DFT results

| Compound | Symmetry | Case | Theory | Remark | Result | measured |
|---|---|---|---|---|---|---|
| GaAl₃O₆ | R3̄, no. 148 | +2% biaxial strain in the (0001) plane, other dimensions held | DFT (PBE) | - | computed E_g 4.03 eV | GaAl3O6 (alloy, R-3c): band gap = 7.88 eV (film, XPS energy-loss onset) |
| In₂PAs | P4̄m2, no. 115 | +1.2% shear strain between [110] and [001] | GFN1-xTB (tight binding) | without LO-TO splitting | ω_max(Γ) 327 cm⁻¹ | - |
| Ti5Co11 | P4mm | -0.8% biaxial strain in the (100) plane | DFT (PBEsol) | - | c-axis lattice parameter 13.89 Å; theoretical density 8.057 g/cm³; mean nearest-neighbour distance 2.440 Å; shortest bond length from Ti to its first coordination sphere 2.381 Å; largest Ti–ligand distance in the first coordination shell 2.789 Å; strain perpendicular to the (100) plane 1.011 % | - |
| zinc-blende GaP | - | - | DFT (r2SCAN) | - | theoretical density 4.126 g/cm³; mean nearest-neighbour distance 2.361 Å; a-axis lattice constant 5.453 Å; average of the 4 shortest interatomic distances from the P site 2.361 Å | density = 4.13 g/cm³ (zincblende, 300 K), a = 5.451 Å (powder X-ray diffraction) |